Calculated properties

Compound & Symmetry & System & Functional & Remark & Result & observed \\
\hline
CdPb3Te4 & Imma & -2.4% biaxial strain in the (100) plane, other dimensions held & B3LYP & - & calculated energy gap 0.8 eV & - \\
MnFe2Pd9 & P4/mmm & - & MACE-MPA-0 (machine-learned potential) & - & compression modulus 160 GPa & - \\
ordered Sc0.875Ga0.125N & P-6m2 & - & LAK & - & conduction-band effective mass 0.58 m_0 & - \\
Mo2SSeTe2 & P3m1 & +0.75% biaxial strain in the (0001) plane & PBE+D3(BJ) & - & a-axis length 3.367 Å; c 12.97 Å; density ρ 7.277 g/cm3; mean nearest-neighbor separation 2.587 Å; shortest Se–neighbor distance in the first coordination shell 2.556 Å; longest Se bond length in the first coordination shell 2.556 Å & - \\
Hf2LaKO6 & P4/mmm & at 6 GPa & PBEsol+D3(BJ)-ATM & - & volume 13 Å³ per atom & - \\
ZnTlY3P4 & P-43m & -1.6% biaxial strain in the (001) plane & GGA-PBE & - & frequency of the lowest Γ-point optical mode (negative values denote imaginary frequencies) 52.18 1/cm; mean clamped-ion dielectric constant 8.599 & - \\
rutile SnO2 & - & +1% uniaxial strain along [001] & SevenNet-l3i5+D3(BJ) (machine-learned potential) & - & frequency of the lowest Γ-point optical mode (negative values denote imaginary frequencies) 100.5 1/cm & - \\
ordered Si0.75Ge0.25O2 & R-3 & -1.5% biaxial strain in the (0001) plane & HSE06@PBE & - & calculated direct band gap 5.252 eV & - \\
ordered In0.75Al0.25N & R3m & -2% biaxial strain in the (10-10) plane & GGA-PBEsol & doubtful: the gap is so narrow that the bands may be crossed or inverted & calculated energy gap 0.1 eV & - \\
MgNd & P4/mmm & -2% biaxial strain in the (001) plane & GGA-PBEsol & - & volume 29 Å³ per atom & unstrained MgNd (Pm-3m): volume 29.23 Å³/atom (diffraction) \\
rutile CrO2 & - & - & r²SCAN & not the ground state & mean density of states in a window of roughly ±0.2 eV centred on EF 0.409 states/eV per atom; highest spin magnetic moment among all atomic sites 2.027 μB & - \\
Mo2WN3 & P-6m2 & +2% biaxial strain in the (11-20) plane, other dimensions held & r²SCAN & - & calculated energy gap 0.0 eV & - \\
δ-WN & P-6m2 & +1.6% biaxial strain in the (0001) plane & GGA-PBE & doubtful & strain energy per atom 10.25 meV per atom & - \\
Ni4Pt3PdSi8 & Pm & at 20 GPa & GGA-PBEsol & - & volume 12 Å³ per atom & - \\
tetragonal ZrO2 & - & -1.2% biaxial strain in the (001) plane & GGA-PBE & - & lattice strain perpendicular to the (001) planes 0.538 % & - \\
simple cubic Sb & - & at 0.5 GPa & r²SCAN & - & volume 29 Å³ per atom & Sb (Pm-3m) at ambient pressure: volume 31.55 Å³/atom (diffraction) \\